Computed values

Q: What does WC give for LiH2OCl (Pmma)?
A: The formation energy per atom is -1.40 eV atom⁻¹.
Measurements on LiH2OCl (Cmcm) find a formation enthalpy of -712.5 kJ/mol (powder, 298.15 K, National Bureau of Standards evaluation of thermochemical measurements).

Task: estimate the HSE06 hybrid DFT result for Zn8Te3Se5 (Cm) (remark: doubtful: it includes the strain energy of another functional's geometry).
Answer: formation energy per atom -0.64 eV atom⁻¹

Q: What does HSE06 hybrid DFT give for Pb2Mg4SSe5 (P3m1)?
A: The formation energy per atom is -1.07 eV atom⁻¹.

Q: What does DFT-LDA give for Mn3SnN (Cmcm) (remark: doubtful: it includes the strain energy of another functional's geometry)?
A: The formation energy per atom is -0.17 eV atom⁻¹.

Q: What does PET-MAD-S 1.6 (machine-learned potential) give for Y2Ga2Sn2N (I4/mmm)?
A: The formation energy per atom is -0.59 eV atom⁻¹.

Task: estimate the WC result for HgGeH6 (Fm-3m).
Answer: formation energy per atom 0.26 eV atom⁻¹

Q: What does DFT-LDA give for Fe2As2TeSe (P-1) (remark: doubtful: it includes the strain energy of another functional's geometry)?
A: The formation energy per atom is -0.43 eV atom⁻¹.

Task: estimate the r2SCAN meta-GGA result for Sr2CdPBi (P4/mmm).
Answer: formation energy per atom -0.78 eV atom⁻¹

Q: What does WC give for Zn2Pb3S3Se2 (R-3m)?
A: The formation energy per atom is -0.48 eV atom⁻¹.

Q: What does MS2 give for LiCrSe2 (R-3m) (remark: doubtful: it includes the strain energy of another functional's geometry)?
A: The formation energy per atom is -1.01 eV atom⁻¹.

Q: What does PET-OMat-S (machine-learned potential) give for Pt3AgRu4 (P2/m)?
A: The formation energy per atom is 0.11 eV atom⁻¹.

Q: What does vdW-DF-cx give for NbNi5 (C2/m) (remark: doubtful: it includes the strain energy of another functional's geometry)?
A: The formation energy per atom is -0.22 eV atom⁻¹.

Task: estimate the DFT (PBEsol) result for ScInGa2Se6 (Imm2).
Answer: formation energy per atom -0.68 eV atom⁻¹

Task: estimate the HSE06 hybrid DFT result for RbMnS2 (I-4m2) (remark: not the ground state; doubtful: it includes the strain energy of another functional's geometry).
Answer: formation energy per atom -0.84 eV atom⁻¹

Q: What does r2SCAN meta-GGA give for MgZn6S6Se (R3m)?
A: The formation energy per atom is -1.05 eV atom⁻¹.

Task: estimate the MACE-MPA-0 (machine-learned potential) result for Ta8Ru3Zn (P4/mmm).
Answer: formation energy per atom -0.19 eV atom⁻¹